Calculated properties

SnSi3C2Ge2 (P3m1, no. 156), tin-site antimony (Sb_Sn), 1-in-4 replacement by DFT-PBEsol -> lattice parameter a 3.617 Å, c-axis length 12.03 Å, average nearest-neighbor distance at the 4-coordinate dopant site 2.194 Å, relative change in volume per atom 0.657 %
strontium palladium germanide (SrPd2Ge2) (I4/mmm, no. 139), (100) surface plane, thickness t = 8.7 Å by PET-OMAD-S (machine-learned potential) -> surface energy σ 0.9 J/m2
delafossite PdCoO2 (R-3m) by DFT-PBE -> lattice parameter a 2.861 Å, c-axis length 17.85 Å, ρ_calc 7.769 g/cm³, ⟨dNN⟩ 1.937 Å, minimum atomic pair distance r_min 1.912 Å; vs observed: a = 2.831, c = 17.746 Å (delafossite 3R, hexagonal setting, powder X-ray diffraction)
PbMgSeTe (R3m, no. 160) by HSEsol -> calculated largest Eg near the Fermi energy 0.946 eV, calculated gap between the highest occupied and lowest unoccupied levels 0.946 eV
Hg-In compound Hg2In (I4/mmm, no. 139), (100) surface plane, thickness t = 7.3 Å by DFT-PBEsol -> density of states within about 0.2 eV of the Fermi energy 0.488 states/eV per atom
potassium sodium palladium oxide (KNaPd4O6) (R3m, no. 160) by DFT-PBEsol (remark: doubtful: it includes the strain energy of another functional's geometry) -> formation energy per atom -0.8 eV/atom
GaBP2 (P3m1, no. 156), (11-20) surface plane, thickness t = 8.8 Å by DFT-PBE -> VBM depth below vacuum 5.0 eV
W-Cu-Al compound W2CuAl5 (P4/mmm, no. 123), neutral hydrogen interstitial defect (H_i), 32-atom supercell by rev-vdW-DF2 -> density of states within about 0.4 eV of the Fermi energy 0.194 states/eV per atom
Fe-Co-Ni compound Fe2CoNi (P4/mmm, no. 123), (110) surface plane, thickness t = 6.1 Å by WC -> WF 4.8 eV
berndtite (SnS2) (P-3m1, no. 164) by DFT (LDA) -> harmonic mean of the directional hole effective masses 0.619 m0
tungsten molybdenum silicide (W3Mo2Si10) (Fmmm, no. 69) by AM05 -> density of states within about 0.4 eV of the Fermi energy 0.130 states/eV per atom
TiGe2O6 (C2, no. 5), (001) surface plane, thickness t = 5.9 Å by DFT-HSE06 -> E_vac − E_CBM 4.5 eV
hafnium titanium oxide (HfTiO4) (P21, no. 4), neutral vacancy on the titanium sublattice (V_Ti), 24-atom supercell by DFT-r2SCAN -> net spin magnetization integrated over the cell 4 μB, max. atomic spin moment ms 0.906 μB
Pt2ZnAg (P4/mmm) by DFT-PBEsol -> lattice parameter a 3.946 Å, c-axis length 3.836 Å
sodium silver lithium sulfide (Na3AgLi4S4) (P-43m, no. 215) by SevenNet-0 (machine-learned potential) -> K0 38 GPa
Mg2Zn2Te3Se (R3m, no. 160) by r2SCAN+SOC -> calculated Eg 0.9 eV
FeB-type MnB (Pnma), (001) surface, 6.1 Å film by DFT-r2SCAN -> magnetic moment per atom 1.3 μ_B/atom
InBP2 (P3m1, no. 156), (11-20) surface plane, thickness t = 7.3 Å by DFT-PBE -> calculated Eg 0.6 eV
potassium tantalum niobium oxide (K2TaNbO6) (P4/mmm, no. 123), neutral lithium interstitial defect (Li_i), 30-atom supercell, referenced to the pure elements by DFT-PBEsol -> formation enthalpy -0.5 eV
cubic perovskite CsCdF3, cadmium-site aluminum (Al_Cd), 1-in-7 replacement by DFT-PBEsol (remark: doubtful) -> relative change in volume per atom -1.459 %
thorium telluride (ThTe3) (P21/m, no. 11), 2D sheet, thickness 1 layer by SevenNet-l3i5+D3(BJ) (machine-learned potential) -> formation energy per atom -0.9 eV/atom
indium gallium oxide (InGaO3) (R3c, no. 161), indium-site germanium (Ge_In), 1-in-8 replacement by DFT (LDA) -> calculated largest Eg near the Fermi energy 1.749 eV, calculated gap between the highest occupied and lowest unoccupied levels 0.000 eV; vs observed: undoped InGaO3 (β-Ga2O3 type, C2/m): band gap = 3.3 eV (approximate)
wurtzite SnC, (11-20) surface plane, H-terminated 5.3 Å slab by DFT-PBE -> E_vac − E_CBM 2.0 eV
hexagonal ZrRuP by DFT-PBEsol -> lattice parameter a 6.412 Å, c-axis length 3.772 Å, ρ_calc 8.282 g/cm³, ⟨dNN⟩ 2.527 Å, minimum atomic pair distance r_min 2.451 Å; vs observed: a = 6.459, c = 3.778 Å (powder X-ray diffraction)
tantalum niobium nitride (Ta2NbN3) (R32, no. 155), tantalum-site hafnium (Hf_Ta), 1-in-8 replacement by DFT-PBE (remark: doubtful: it includes the strain energy of another functional's geometry) -> energy of substitution -0.4 eV
SnSiO4 (Cmmm, no. 65), (010) surface plane, thickness t = 12.9 Å by MS2 -> E_vac − E_CBM 5.7 eV
β-GaS (P63/mmc, no. 194), 2D sheet, thickness 1 layer by PBE0@PBE -> VBM depth below vacuum 7.2 eV; vs observed: GaS (P63/mmc): ionisation energy = 6.5 eV (ultraviolet photoemission in ultrahigh vacuum)
SnBiSbTe4 (R3m, no. 160) by DFT (LDA) (remark: doubtful: the gap is so narrow that the bands may be inverted) -> electron effective mass 0.10 m0
wolframite InTaO4 (P2/c), neutral In vacancy, 24-atom cell by DFT-PBEsol -> calculated largest Eg near the Fermi energy 3.045 eV, calculated gap between the highest occupied and lowest unoccupied levels 0.170 eV
LiCuClBr (P3m1, no. 156), (11-20) surface plane, thickness t = 7.8 Å by DFT-HSE06 -> calculated lowest direct bandgap 4.112 eV
BiSbSeTe2 (R3m, no. 160), 2D sheet, 3L by r2SCAN+D4 (remark: doubtful) -> VBM depth below vacuum 4.8 eV
Ta-Al compound Ta3Al5 (P4/mmm, no. 123), aluminum-site silicon (Si_Al) (next to 8 Al and 4 Ta), 5% Si doping by DFT-r2SCAN -> density of states within about 0.4 eV of the Fermi energy 0.400 states/eV per atom